Calculated properties

Compound	Symmetry	Case	Functional	Remark	Result	measured
BaSrSb₂O₄Cl₂	Amm2	-	r2SCAN+D3(BJ)-ATM	-	reciprocal of the direction-averaged inverse hole effective mass 2.728 m0; maximum phonon frequency at Γ (simulation cell) 606.1 cm⁻¹; SrSbO₂Cl–BaSbO₂Cl mixing energy (Cmcm endmembers as reference) 4.928 meV atom⁻¹	-
MgScIrPb	F-43m	on the lattice of MgScIrSn	WC	-	calculated minimum direct energy gap 0.547 eV	-
Y2Sc2Se3S	Pm	-	PBEsol	-	DOS near E_F (about ±0.4 eV) 0.381 states/eV per atom; Hill-averaged shear modulus G_H 54.63 GPa; Young's modulus (Voigt–Reuss–Hill average) 136.7 GPa; maximum phonon frequency at Γ (simulation cell) 334.7 cm⁻¹; YScSe₂–YScS₂ mixing energy (R3m endmembers as reference) -16.75 meV atom⁻¹; Poisson's ratio (Voigt–Reuss–Hill average) 0.251	-
ScAgO2	P63/mmc	+0.5% biaxial strain in the (0001) plane	r2SCAN	-	reciprocal of the direction-averaged inverse hole effective mass 1.704 m0; energy relative to the unstrained structure 0.337 meV atom⁻¹; average of the two in-plane principal stresses (tension taken as positive) 1.200 GPa	-
Ca₄TeSeF₄	Cmmm	-	PBEsol	doubtful: it relaxed to a cell whose proportions differ from the given one's by over 8%	formation energy per atom -3.06 eV atom⁻¹	-
Ga₃Al₂BP₆	P3m1	-	HSE06	without LO-TO splitting	top zone-centre optical mode 741 cm⁻¹	-
BeO	F4̄3m	at 8 GPa	WC	-	calculated minimum direct energy gap 7.846 eV	BeO (P63mc) at ambient pressure: band gap 10.5 eV
Cd3ZnSe3Te	Pm	-	optB88-vdW	-	calculated VBM–CBM gap 0.53 eV	-
Al₄Sb₃As	R3̄m	-	LDA	without LO-TO splitting	top zone-centre optical mode 281 cm⁻¹	-
TiTaSi4	F222	-	r2SCAN	-	mean atomic volume 14.2 A^3/atom	-
Ti₂NbIr	Ama2	-	GAM	-	formation energy per atom -0.40 eV atom⁻¹	-
Ni₃N	P6̄m2	-	PBEsol	-	mean atomic volume 9.4 A^3/atom	-
Ge₃Si₄C₇	R3m	-	PBEsol	-	formation energy per atom 0.02 eV atom⁻¹	-
TaAgCu₄	F4̄3m	-	HISS	-	DOS near E_F (about ±0.2 eV) 0.180 states/eV per atom	-
Fe5NiGa2	I4/mmm	-	r2SCAN	-	calculated VBM–CBM gap 0.00 eV	-
LiBiOSe	P4/nmm	-2.25% biaxial strain in the (001) plane, other dimensions held	PBEsol	-	energy relative to the unstrained structure 11.22 meV atom⁻¹; average of the two in-plane principal stresses (tension taken as positive) -4.823 GPa	-
Cs₃RbTe₂	P4̄m2	-	LDA	-	formation energy per atom -1.06 eV atom⁻¹	-
1T-TaSe₂	-	-	r2SCAN+rVV10	-	mean atomic volume 22.2 A^3/atom	TaSe2 (P63/mmc): volume 21.67 Å³/atom (diffraction)
Ti6Cu2RuZn3	Cmmm	-	r2SCAN	-	crystal density 6.661 g/cm3; average distance from each atom to its closest neighbor 2.650 Å; cell length a 4.362 Å; unit cell dimension b 13.05 Å; c 6.230 Å; average nearest-neighbor distance around Ru (CN = 8) 2.638 Å	-
CuAu-ordered GaAlAs₂	P4̄m2	-	GLLB-SC	-	calculated VBM–CBM gap 1.81 eV	-
beta-MoB	Cmcm	+0.8% biaxial strain in the (001) plane	HLE17	-	DOS near E_F (about ±0.2 eV) 0.495 states/eV per atom; average v_F 5.245 10⁵ m/s	-
RbLuTe₂	R3̄m	-	PET-OMAD-S+D3(BJ) (machine-learned potential)	-	frequency of the lowest Γ-point optical mode (negative values denote imaginary frequencies) 72.10 cm⁻¹	-
1T-SnSe₂	-	-	rVV10	doubtful: it relaxed to a cell whose proportions differ from the given one's by over 8%; without LO-TO splitting	top zone-centre optical mode 221 cm⁻¹	-
NaAgGa₂Te₄	I4̄	-1.5% biaxial strain in the (001) plane	PBEsol	without LO-TO splitting	top zone-centre optical mode 204 cm⁻¹	-